| formula | space group | system | functional | remark | result | experimental value |
|---|---|---|---|---|---|---|
| Y5SiSe5 | C2/m | (100) surface, 6.1 Å film | r2SCAN meta-GGA | - | computed band gap 0.00 eV | - |
| alpha-cadmium diphosphide | - | point defect Zn<sub>P</sub> (site 2 of 2), 1 in every 16 substituted | HSE06 hybrid DFT | - | computed maximum gap around the Fermi energy 0.676 eV; computed occupied-unoccupied gap 0.000 eV | undoped CdP2 (P43212): band gap = 2.06 eV (single crystal, 300 K) |
| HgAg<sub>2</sub>SI<sub>2</sub>(100) slab | Cmc2<sub>1</sub> | film 20.3 angstroms in thickness | r2SCAN+rVV10 | - | ionization potential 6.10 eV | - |
| AuPd<sub>3</sub>P<sub>8</sub> | R-3 | neutral point defect O<sub>i</sub>, 24-site supercell | r2SCAN meta-GGA | - | density of states N(E) averaged over approximately E<sub>F</sub> ± 0.4 eV 0.309 states/eV per atom | - |
| Cu<sub>3</sub>Pd<sub>3</sub>Pt(10-11) slab | R-3 | film 11.0 angstroms in thickness | DFT (PBEsol) | - | workfunction 5.02 eV | - |
| NbRb<sub>2</sub>Cl<sub>6</sub> | Fm-3m | neutral point defect Nb<sub>i</sub>, 36-site supercell | HSE12 | doubtful: the run may have ended in a false, metastable or unconverged electronic or spin state | density of states N(E) averaged over approximately E<sub>F</sub> ± 0.4 eV 0.200 states/eV per atom | - |
| Ge<sub>7</sub>Si<sub>4</sub>C | Cm | neutral point defect V<sub>Ge</sub> (site 2 of 7), 36-atom cell, μ<sub>i</sub> = μ<sub>i</sub>(pure element) | PET-MAD-S 1.6 (machine-learned potential) | - | energy of formation 2.15 eV | - |
| HfNb4N5 | I4/m | (100) surface, 14.1 Å film | rev-vdW-DF2 | - | density of states N(E) averaged over approximately E<sub>F</sub> ± 0.2 eV 0.340 states/eV per atom | - |
| TaTiB<sub>3</sub> | Cmcm | neutral point defect V<sub>B</sub> (site 3 of 3), 50-atom cell, μ<sub>i</sub> = μ<sub>i</sub>(pure element) | r2SCAN meta-GGA | - | energy of formation 3.06 eV | - |
| GaCoMn(100) slab | I4mm | film 4.4 angstroms in thickness | HSE12 | doubtful: it includes the strain energy of another functional's geometry | γ<sub>surf</sub> 1.63 J m⁻² | - |
| ReO<sub>3</sub> (rhenium(VI) oxide) | P6/mmm | (10-10) surface plane, film 9.3 angstroms in thickness | MACE-MPA-0 (machine-learned potential) | - | γ<sub>surf</sub> 1.22 J m⁻² | - |
| Ba<sub>2</sub>PN<sub>3</sub> | P-1 | point defect Pb<sub>Ba</sub> (11-fold site), 1 in every 12 substituted | HSE06 hybrid DFT | - | substitutional energy 2.92 eV | - |
| Ga<sub>2</sub>Ir<sub>2</sub>LaSr(11-20) slab | P-3m1 | film 4.3 angstroms in thickness | r2SCAN meta-GGA | - | γ<sub>surf</sub> 0.97 J m⁻² | - |
| BaMg3La2 | P4/mmm | neutral La vacancy, 24-atom cell | optB88-vdW | - | density of states N(E) averaged over approximately E<sub>F</sub> ± 0.4 eV 1.078 states/eV per atom | - |
| NbTiO<sub>4</sub>(110) slab | I4<sub>1</sub>md | film 9.4 angstroms in thickness | HISS | doubtful: this k-mesh is coarse for a metal | ionization potential 5.40 eV | - |
| ordered Ba<sub>0.75</sub>Sr<sub>0.25</sub>(100) slab | C2/m | film 15.3 angstroms in thickness | SCAN+rVV10 | - | density of states N(E) averaged over approximately E<sub>F</sub> ± 0.2 eV 1.598 states/eV per atom | - |
| Nb2FePtSn2 | I-42d | - | r2SCAN meta-GGA | doubtful | m<sub>e</sub>* 0.29 mₑ | - |
| Co9Se8 | I4/mmm | neutral Co interstitial, 34-atom cell | DFT (PBEsol) | - | density of states N(E) averaged over approximately E<sub>F</sub> ± 0.4 eV 0.600 states/eV per atom; spin polarisation in the vicinity of the Fermi level -8.32 %; net spin magnetization integrated over the cell 0.966 Bohr magnetons; max. atomic spin moment m<sub>s</sub> 0.830 Bohr magnetons | - |
| UCo5Si3 | P4/mmm | Ru substituting for Co (14-fold site), 5% Ru | SCAN+rVV10 | - | density of states N(E) averaged over approximately E<sub>F</sub> ± 0.4 eV 0.959 states/eV per atom; spin polarisation in the vicinity of the Fermi level 53.63 %; net spin magnetization integrated over the cell 28.63 Bohr magnetons; max. atomic spin moment m<sub>s</sub> 2.059 Bohr magnetons | - |
| CaZr2Zn6 | P6/mmm | neutral Zr vacancy, 27-atom cell | vdW-DF3-opt2 | - | density of states N(E) averaged over approximately E<sub>F</sub> ± 0.4 eV 0.714 states/eV per atom | - |
| Mn<sub>3</sub>Ge(311) slab | Pm-3m | film 6.5 angstroms in thickness | r2SCAN meta-GGA | doubtful | workfunction 3.90 eV | - |
| K2InTiCl6 | R-3 | - | MACE-MPA-0 (machine-learned potential) | - | mean atomic volume 30.7 Å3/atom | - |
| AuPtRhTi | I-4m2 | - | DFT (PBEsol) | - | elastic constant C<sub>13</sub> 192.7 GPa; elastic constant C<sub>33</sub> 333.7 GPa; elastic constant C<sub>44</sub> 126.7 GPa; ν (Hill average) 0.330; isotropic aggregate V<sub>P</sub> 4.831 km/s; transverse acoustic velocity v<sub>T</sub> in polycrystalline form 2.433 km/s | - |
| tetragonal nickel rhodite | - | point defect Br<sub>O</sub>, 1 in every 16 substituted | DFT (PBEsol) | - | density of states N(E) averaged over approximately E<sub>F</sub> ± 0.4 eV 0.548 states/eV per atom; spin polarisation in the vicinity of the Fermi level -65.53 %; net spin magnetization integrated over the cell 7 Bohr magnetons; max. atomic spin moment m<sub>s</sub> 1.247 Bohr magnetons | - |